Simulation summary

We ran r2SCAN on CrSnSeF2 (P4/mmm) and found that its elastic constant (C11) is 162 GPa, its elastic constant (C12) is 77.5 GPa, its elastic constant (C13) is 31.4 GPa, its elastic constant (C33) is 64.8 GPa, its elastic constant (C44) is 15.1 GPa and its elastic constant (C66) is 72.0 GPa.

When Zr2Pd2In (P4/mbm) is calculated with r2SCAN, the electrons per atom (filled shells, Zr 4d) is 2.9, the band centre from the Fermi level (filled shells, Zr 4d) is -2.42 eV, the electrons per atom (filled shells, Pd 4d) is 9.2, the band centre from the Fermi level (filled shells, Pd 4d) is -3.97 eV, the electrons per atom (filled shells, In 5s) is 1.2 and the band centre from the Fermi level (filled shells, In 5s) is -6.01 eV.

We ran r2SCAN on LiLa2PtO6 (P21/c) and found that its field gradient Vzz (Li) is -0.05 ×10²¹ V/m², its field gradient's asymmetry (Li) is 0.75, its quadrupole coupling size (Li) is 0.048 MHz, its highest NQR line (Li) is 0.026 MHz, its field gradient Vzz (La) is -9.30 ×10²¹ V/m² and its field gradient's asymmetry (La) is 0.70.

We ran HSE06 on Li5ThO5 (C2/m) and found that its calculated band gap is 0.43 eV.

We ran r2SCAN on La2PtZn3Al4 (P-4m2) and found that its resistivity times mean free path along worst axis is 18.7 ×10⁻¹⁶ Ω m².

When CsRb3Br4 (Pm-3m) is calculated with r2SCAN+rVV10, the mean electron effective mass is 0.39 m_e.

We ran r2SCAN+rVV10 on the potassium yttrium neptunium sulfide K₂Y₂NpS₆ (C2/m) and found that its mean Bader basin volume (K) is 21.8 Å³, its mean Bader basin volume (Y) is 14.5 Å³, its mean Bader basin volume (Np) is 19.0 Å³ and its mean Bader basin volume (S) is 34.3 Å³.

When YOCl (R3̄m) is calculated with r2SCAN+rVV10, the bulk over shear modulus is 1.91, the longitudinal sound speed is 4.24 km/s, the transverse sound speed is 2.36 km/s, the mean sound speed is 2.63 km/s, the Debye temperature is 292 K and the minimum lattice thermal conductivity is 0.70 W/(m K).

When Ba₂InSbP (P2₁/m) is calculated with r2SCAN+rVV10, the elastic constant (C44) is 10.1 GPa, the elastic constant (C55) is 11.4 GPa, the elastic constant (C66) is 11.8 GPa, the elastic constant (C15) is 3.3 GPa, the elastic constant (C25) is 0.2 GPa and the elastic constant (C35) is 2.1 GPa.

We ran r2SCAN+rVV10 on the sodium barium plutonium bromide Na₂BaPuBr₈ (P2/m) and found that its electron mass (at 13° from the normal to the bc plane) is 8.5 m_e.

When TiSn(BO₃)₂ (R3̄) is calculated with r2SCAN, the calculated least direct gap with spin-orbit coupling is 2.26 eV.

We ran r2SCAN on intermetallic Pt₃Ag₇ (C2/m) and found that its permittivity at 633 nm (ε1) is -8.7 and its permittivity at 633 nm (ε2) is 15.

When the francium cobalt hydride Fr₃CoH₆ (Fm3̄m) is calculated with r2SCAN, the distance to the next valence band is 0.00 eV.

We ran r2SCAN on intermetallic LiPtBe₄ (F4̄3m) and found that its mean Bader basin volume (Li) is 2.8 Å³, its mean Bader basin volume (Pt) is 30.7 Å³ and its mean Bader basin volume (Be) is 2.6 Å³.

When intermetallic NbVPd₄ (Pmmm) is calculated with r2SCAN, the elastic constant (C11) is 293 GPa, the elastic constant (C12) is 160 GPa, the elastic constant (C13) is 93.1 GPa, the elastic constant (C22) is 264 GPa, the elastic constant (C23) is 174 GPa and the elastic constant (C33) is 322 GPa.

We ran r2SCAN on Hf5NbSi4 (P4/m) and found that its colour CIELAB (L*) is 75, its colour CIELAB (a*) is 0.00, its colour CIELAB (b*) is 4 and its colour CIELAB (C*) is 4.

When intermetallic Sc₁₂AgIn₃ (P4/mmm) is calculated with r2SCAN, the electrons per atom (filled shells, In 5p) is 2.9 and the band centre from the Fermi level (filled shells, In 5p) is -1.88 eV.

We ran r2SCAN on GeF3 (P42/mcm) and found that its electron density of states mass is 1.0 m_e, its effective density of conduction states at 300 K is 2.6e+19 per cm³, its distance to the next conduction band is 0.82 eV, its hole mass is 1.1 m_e, its hole density of states mass is 1.9 m_e and its effective density of valence states at 300 K is 6.6e+19 per cm³.

When Bi(SH)S (Pnma) is calculated with r2SCAN+rVV10, the quadrupole coupling size (H) is 0.140 MHz and the highest NQR line (H) is 0.106 MHz.

When CsKNbSe2S (C2/m) is calculated with r2SCAN+rVV10, the mean Bader basin volume (Cs) is 39.3 Å³, the mean Bader basin volume (K) is 22.9 Å³, the mean Bader basin volume (Nb) is 16.4 Å³, the mean Bader basin volume (Se) is 45.7 Å³ and the mean Bader basin volume (S) is 33.8 Å³.

When Pd₈SiTe₂ (C2/m) is calculated with r2SCAN, the unscreened plasma energy of free electrons is 3.58 eV, the least unscreened plasma energy over polarisations is 2.85 eV, the lowest plasmon is 12.91 eV, the plasmonic quality −ε1/ε2 at 633 nm is 0.18, the sunlight absorbed by an opaque piece is 42 % and the daylight through a 10 nm film is 28 %.

We ran r2SCAN+rVV10 on Tl₂TeI₄Cl₂ (C2/m) and found that its electron density of states mass is 0.53 m_e, its effective density of conduction states at 300 K is 9.6e+18 per cm³, its distance to the next conduction band is 0.79 eV, its hole mass is 1.9 m_e, its hole density of states mass is 4.6 m_e and its effective density of valence states at 300 K is 2.5e+20 per cm³.

When Sr2Pd5Ga4 (Fmmm) is calculated with r2SCAN, the absorption of a small sphere in water (400 to 700 nm) is 27 μm²/μm³ and the absorption of a small sphere in water (700 to 1350 nm) is 5.2 μm²/μm³.

We ran HSE06 on marcasite-type NiSe2 (Pnnm) and found that its calculated least direct gap is 1.71 eV.

We ran r2SCAN on Mg₂AsH (P2₁/m) and found that its hole mass (along b) is 0.25 m_e and its hole mass (along c) is 0.85 m_e.

When the rubidium sodium iridium chloride RbNaIrCl₆ (P312) is calculated with r2SCAN+rVV10, the nearest neighbours (Ir–Cl) is 2.33 Å, the nearest neighbours (Na–Cl) is 2.75 Å and the nearest neighbours (Rb–Cl) is 3.22 Å.

When the magnesium iridium zinc silicide MgIr₂Zn₃Si₂ (P3m1) is calculated with r2SCAN, the absorption of a small sphere in water (400 to 700 nm) is 13 μm²/μm³ and the absorption of a small sphere in water (700 to 1350 nm) is 6.1 μm²/μm³.

Experimentally, C4H2N4S4 (C2/c) has a volume of 15.05 Å³/atom (291 K, diffraction). We ran r2SCAN+rVV10 on C₄H₂N₄S₄ (C2/c) and found that its volume is 14.1 Å³/atom.

When the calcium indium uranium chloride CaInUCl₆ (P3̄1c) is calculated with r2SCAN+U, the electron mass (in the ab plane) is 2.7 m_e and the electron mass (along c) is 3.6 m_e.

When Zr3Se (I-4) is calculated with r2SCAN, the states at the Fermi level per eV per atom of its element (Zr 4d) is 0.81 and the states at the Fermi level per eV per atom of its element (Se 4p) is 0.076.

We ran r2SCAN on the cobalt nickel platinum nitride Co₂NiPtN (P4/mmm) and found that its nearest neighbours (Co–N) is 1.89 Å, its nearest neighbours (Ni–N) is 1.92 Å and its nearest neighbours (Ni–Pt) is 2.67 Å.

When intermetallic MgAu₃Al₂ (P4/mmm) is calculated with r2SCAN, the unscreened plasma energy of free electrons is 8.22 eV, the least unscreened plasma energy over polarisations is 7.54 eV, the lowest plasmon is 15.98 eV, the plasmonic quality −ε1/ε2 at 633 nm is 1.3, the sunlight absorbed by an opaque piece is 17 % and the daylight through a 10 nm film is 18 %.